We ran DFT (r2SCAN) on AlN and found that its shear modulus is 133 GPa and its tensile modulus is 329 GPa. Experimentally, it has a shear modulus of 135 GPa (isotropic average of measured elastic constants) and a Young's modulus of 310 GPa (hexagonal). We ran DFT (r2SCAN) on MnSi2Tb (Cmcm, no. 63) and found that its shear modulus is 81 GPa and its tensile modulus is 199 GPa. When Cd4OS3 (P-43m) is calculated with DFT (r2SCAN), the shear modulus is 16 GPa and the tensile modulus is 44 GPa. We ran DFT (r2SCAN) on Hf2TiZr2 (Cmcm, no. 63) and found that its shear modulus is 45 GPa and its tensile modulus is 117 GPa. We ran DFT (r2SCAN) on PdPt2Sc4 (I4/mmm, no. 139) and found that its shear modulus is 46 GPa and its tensile modulus is 121 GPa. We ran DFT (r2SCAN) on Zr5MoZn4 (P4/mmm) and found that its shear modulus is 46 GPa and its tensile modulus is 121 GPa. When Cu2Sc (I4/mmm, no. 139) is calculated with DFT (r2SCAN), the shear modulus is 46 GPa and the tensile modulus is 122 GPa. We ran DFT (r2SCAN) on AlCu2GaS4 (I-4, no. 82) and found that its shear modulus is 39 GPa and its tensile modulus is 101 GPa. When Hf3N8Y5 (R-3m, no. 166) is calculated with DFT (r2SCAN), the shear modulus is 154 GPa and the tensile modulus is 371 GPa. When CaK2O6Se2 (R-3m, no. 166) is calculated with r2SCAN+rVV10, the shear modulus is 23 GPa and the tensile modulus is 59 GPa. When B4NbTi2 (Imm2, no. 44) is calculated with DFT (r2SCAN), the shear modulus is 224 GPa and the tensile modulus is 519 GPa. When FeNi3Se4 (P-43m, no. 215) is calculated with DFT (r2SCAN), the shear modulus is 20 GPa and the tensile modulus is 52 GPa.